Simulation summary

Measurements on RbCaCO3F (P-62m) find a volume of 15.51 Å³/atom (293 K, diffraction). RbCaCO₃F (P6̄m2) was studied in DFT (PBEsol), where its volume equals 14.8 Å³/atom.
MgRh3In2 (P-3m1) was studied in r²SCAN+SOC, where its volume equals 15.9 Å³/atom.
In the lab, KICl2 (P21/c) shows a volume of 33.47 Å³/atom (diffraction). Within DFT-LDA, KICl₂ (P6₃/mmc) is found to have a volume of 37.4 Å³/atom.
ScRu₄Sn₃ (I4/mmm) was studied in PET-OMat-S (machine-learned potential), where its volume equals 16.7 Å³/atom.
HfBiTe (R3̄m) was studied in rev-vdW-DF2, where its volume equals 29.2 Å³/atom.
Within PET-OMAD-S+D3(BJ) (machine-learned potential), Zn₅In₂Te₄Se₄ (C2) is found to have a volume of 26.1 Å³/atom.
MgGa₅ (C2/m) was studied in DFT (PBEsol), where its volume equals 17.8 Å³/atom.
SrZn₂Al₂ (I4/mmm) was studied in PET-OMAD-S (machine-learned potential), where its volume equals 19.9 Å³/atom.